Calculated properties

Calculations on delta-AuSn (space group P6$_{3}$/mmc) (-1.2% biaxial strain in the (0001) plane) with PBEsol (remark: without LO-TO splitting) yield a top zone-centre optical mode of 158 cm^-1.
Calculations on SrMgScPt$_{2}$ (space group I$\bar{4}$m2) with r²SCAN (remark: without LO-TO splitting) yield a top zone-centre optical mode of 304 cm^-1.
Calculations on HfS$_{3}$ (space group P2$_{1}$/m) (+4.5% uniaxial strain along [010]) with LDA (remark: without LO-TO splitting) yield a top zone-centre optical mode of 496 cm^-1. In experiments on unstrained HfS3 (P21/m), the highest zone-centre phonon is 524 cm⁻¹ (298 K, Ag mode, Raman).
With PBEsol, we obtain for Ti2ZrMo2 (space group R-3m) (remark: without LO-TO splitting) a top zone-centre optical mode of 226 cm^-1.
With PBEsol, we obtain for ZnO (space group P63mc) (+1% biaxial strain in the (11-20) plane, other dimensions held) (remark: without LO-TO splitting) a top zone-centre optical mode of 529 cm^-1.
With HSE12s, we obtain for CaMg$_{2}$Ga$_{2}$ (space group I4/mmm) (remark: without LO-TO splitting) a top zone-centre optical mode of 263 cm^-1.
Calculations on Sc$_{2}$TeSe$_{3}$ (space group P1) with PET-OMat-S (machine-learned potential) (remark: without LO-TO splitting) yield a top zone-centre optical mode of 272 cm^-1.
Calculations on NiCuAl$_{2}$ (space group P4/mmm) (on the lattice of NiPtAl2) with PET-OMat-S (machine-learned potential) (remark: without LO-TO splitting) yield a top zone-centre optical mode of 307 cm^-1.
Calculations on Co$_{3}$Ag$_{2}$Ni (space group C2/m) with PET-OMat-S (machine-learned potential) (remark: without LO-TO splitting) yield a top zone-centre optical mode of 248 cm^-1.
Calculations on K$_{2}$ZnCl$_{4}$ (space group I4/mmm) with PBEsol (remark: without LO-TO splitting) yield a top zone-centre optical mode of 236 cm^-1.
With HSE06, we obtain for SrLu2S2H4 (space group I4/mmm) (remark: without LO-TO splitting) a top zone-centre optical mode of 1134 cm^-1.
Calculations on Al5PAsSb3 (space group Imm2) with PBEsol (remark: without LO-TO splitting) yield a top zone-centre optical mode of 385 cm^-1.
With MACE-MPA-0 (machine-learned potential), we obtain for Ru$_{3}$Rh$_{2}$Ag (space group P3m1) (remark: without LO-TO splitting) a top zone-centre optical mode of 198 cm^-1.
With HSE06, we obtain for CuAlO$_{2}$ (space group I$\bar{4}$2d) (remark: without LO-TO splitting) a top zone-centre optical mode of 800 cm^-1. As measured, CuAlO2 (delafossite, R-3m) has a highest zone-centre phonon of 767 cm⁻¹ (powder, Raman spectroscopy).
With SevenNet-0 (machine-learned potential), we obtain for AgCuAsO$_{4}$ (space group I$\bar{4}$) (+4.5% shear strain between [100] and [001]) (remark: without LO-TO splitting) a top zone-centre optical mode of 694 cm^-1.
With PET-OMAD-S (machine-learned potential), we obtain for GaAlSb$_{2}$ (space group P2$_{1}$/m) (remark: without LO-TO splitting) a top zone-centre optical mode of 317 cm^-1.